| Crystal | Space group | System | Theory | Remark | Result | lab value |
|---|---|---|---|---|---|---|
| CdAlSbTe | Pmn2_1 | temperature: 300 | Boltzmann equation in r²SCAN | - | average lattice thermal conductivity at 300 K (r2SCAN) 5.35 W/mK; lattice thermal conductivity along the least conductive direction at 300 K (BTE, r2SCAN) 4.28 W/mK; ratio of κL in the most conductive direction to that in the least conductive at 300 K (Boltzmann transport, r²SCAN) 1.54; r2SCAN BTE mode-averaged phonon linewidth normalized by frequency at 300 K 1.06 %; proportion of κL due to wave-like phonon tunnelling at 300 K (Boltzmann equation, r2SCAN) 0.79 % | - |
| SrGa2P2 | R-3m | (10-14) face | r²SCAN+rVV10 | - | VBM depth below vacuum 3.19 eV | - |
| monazite-type BiPO4 | P21/c | - | r²SCAN+rVV10 | - | formation energy per atom -2.15 eV atom⁻¹ | formation enthalpy = -1173 kJ/mol (monoclinic) |
| Cu2CdGeTe3Se | Cm | - | r²SCAN | - | BTE-calculated LTC along the a axis at 300 K using r2SCAN 4.41 W/mK; lattice thermal conductivity along the b axis at 300 K (BTE, r2SCAN) 4.23 W/mK; κL along c at 300 K (r2SCAN-BTE) 3.93 W/mK; mean free path above which phonons carry half of the heat at 300 K (Boltzmann transport, r²SCAN) 106.7 nm; average LTC at 300 K excluding isotope scattering, from r2SCAN Boltzmann transport calculations 4.17 W/mK; Γ_4ph/Γ_total of heat-carrying phonons at 300 K (r2SCAN, BTE) 14.5 % | - |
| ScTeSe | Cmcm | - | r²SCAN+rVV10, from the Fermi surface | - | average Drude plasma frequency 3.42 eV | - |
| Na2InBi5 | I4/mmm | (213) surface | r²SCAN+rVV10 | - | E_surf 0.42 J m⁻² | - |
| CuGaTe2 | I-42d | temperature: 300 | Boltzmann equation in PET-MAD, on a structure that the potential relaxed and DFT didn't | - | coherence fraction κC/κL at 300 K (MLIP, BTE) 1.13 %; relative contribution of four-phonon processes to the scattering of heat-carrying modes at 300 K, from the Boltzmann transport equation with a machine-learned potential 15.8 %; MLIP-BTE mean free path Λ50 at 50% thermal conductivity accumulation at 300 K 190.0 nm; a-axis lattice thermal conductivity at 300 K (BTE, machine-learned potential) 12.19 W/mK; κL along b at 300 K (BTE, MLIP) 12.19 W/mK; c-axis κ_lat at 300 K from Boltzmann transport with a machine-learned force field 11.94 W/mK | thermal conductivity = 8 W/(m K) (polycrystal, 295 K, laser flash with Dulong-Petit heat capacity), thermal conductivity = 6.7 W/(m K) (300 K, less the electrons' part, lattice part) |
| Ba5Nb3O13 | P6_3/m | - | r²SCAN | without LO-TO splitting | highest optical phonon frequency at Γ 838 cm⁻¹ | - |
| Ca3Ni2Zn2P4 | P-3m1 | - | r²SCAN | the magnetic order is undecided | total magnetic moment per atom 0.05 μB/atom | - |
| NaYS2 | R-3m | - | r²SCAN | - | lattice thermal conductivity along the most conductive direction at 300 K (BTE, r2SCAN) 5.90 W/mK | - |
| AuSbSe | Pca2_1 | - | r²SCAN+rVV10 | - | V/N 26.0 A^3/atom | - |
| HgSnTeO6 | P-31c | - | HSE06 | - | calculated electronic band gap 2.09 eV | - |
| Zr2Au | C2/m | element: Au | r²SCAN, harmonic | - | RMS displacement of Au along one axis at 298 K (r2SCAN) 0.102 angstrom | - |
| AgHf4N3 | R-3m | - | r²SCAN | - | total magnetic moment per atom 0.00 μB/atom | - |
| Ta2CrB6 | P6/mmm | - | r²SCAN | - | bulk modulus 274 GPa | - |
| Mg2Zr4O | C2/m | - | r²SCAN | - | spread of the SC gap Δ(k) over the FS (r2SCAN, incl. any SOC correction) 93 %; clean-limit London penetration depth (r2SCAN, with any spin-orbit correction) 89 nm; ξ0 (clean limit, r2SCAN + any SOC correction) 129 nm; electron–phonon coupling constant times mean square phonon energy (r2SCAN, including any spin–orbit correction) 201 meV²; α²F-weighted log-average phonon energy from r2SCAN, including any correction for SOC 15.0 meV; depairing critical current density in the clean limit 9.9 MA/cm² | - |
| Mg2Pb2AsP3 | C2 | - | r²SCAN+rVV10 | - | calculated electronic band gap 0.61 eV | - |
| Mn17Fe12 | I-43m | - | r²SCAN | - | largest site-resolved magnetic moment 3.74 μ_B; saturation magnetic polarisation Js 0.18 T; Fermi-level spin polarization magnitude 5 % | - |
| Sr2La2O5 | Cmcm | - | an independent-particle absorption spectrum (r²SCAN, shifted to HSE06's gap) | - | refractive index at 589 nm (for photon energies below the direct gap) 1.95; calculated optical absorption edge minus bandgap 0.40 eV; birefringence Δn at 589 nm 0.058; refractive index n (λ = 589 nm) 1.954 | - |
| TmScIn | P6_3/mmc | - | r²SCAN | - | crystallographic density Dx 7.33 g/cm^3; E_hull (compound itself excluded from the hull) -1 meV per atom; DOS at the Fermi level 0.92 per eV per atom | - |
| stannite Cu2CdSiTe4 | I-42m | - | r²SCAN | - | lattice thermal conductivity along the most conductive direction at 300 K (BTE, r2SCAN) 5.29 W/mK | - |
| Ca3Zr2O7 | Cmcm | (011) face | r²SCAN | perhaps lowered by a distortion | E_surf 1.14 J m⁻² | - |
| Li3YAs2 | P-3m1 | - | TASK | - | calculated energy difference ΔEg between the smallest direct and fundamental band gaps in TASK 1.10 eV | - |
| Fe5Ir | Cmmm | compare: elements | BEEF-vdW | - | BEEF-vdW formation energy -0.068 eV atom⁻¹; formation energy uncertainty from the BEEF-vdW ensemble 0.040 eV atom⁻¹ | - |